Simulation summary

Task: estimate the r2SCAN result for Cs3K2UO6 (C2/m).
Answer: cell volume per atom 21 Å³/atom

Q: What does r2SCAN+U give for NiPtO4 (Cmmm)?
A: The cell volume per atom is 10 Å³/atom.

Task: estimate the r2SCAN result for monoclinic Cs2ZnZr2F12·6H2O (P21/c).
Answer: cell volume per atom 12 Å³/atom

Q: What does r2SCAN give for orthorhombic NbTaSi (Fmmm)?
A: The cell volume per atom is 16 Å³/atom.

Task: estimate the r2SCAN result for Nb9Mn2Ge8 (Pnma).
Answer: cell volume per atom 16 Å³/atom
Experiment gives it a volume of 16.22 Å³/atom (diffraction).

Q: What does r2SCAN give for cubic IrRuTiHf (F-43m)?
A: The cell volume per atom is 16 Å³/atom.

Q: What does r2SCAN+rVV10 give for triclinic C15H10Br2ClHgN3O (P-1)?
A: The cell volume per atom is 12 Å³/atom.

Task: estimate the r2SCAN result for rhombohedral TiCr2MnSe6 (R3).
Answer: cell volume per atom 21 Å³/atom

Task: estimate the r2SCAN+rVV10 result for monoclinic C17H15BrO (P21).
Answer: cell volume per atom 10 Å³/atom

Task: estimate the r2SCAN+rVV10 result for monoclinic C8H8Br2O (P21).
Answer: cell volume per atom 11 Å³/atom
In the lab, it shows a volume of 12.03 Å³/atom (298 K, diffraction).

Q: What does r2SCAN give for Ba6Ag2O (P21/c)?
A: The cell volume per atom is 40 Å³/atom.

Task: estimate the r2SCAN result for SrZnPdF6 (P312).
Answer: cell volume per atom 15 Å³/atom